Computed values

ordered PbSe0.5Te0.5 [C2/m] by DD-PBE0 => theoretical band gap 0.74 eV; vs observed: PbSe0.5Te0.5 (alloy, Fm-3m): band gap 0.3 eV (300 K, optical gap)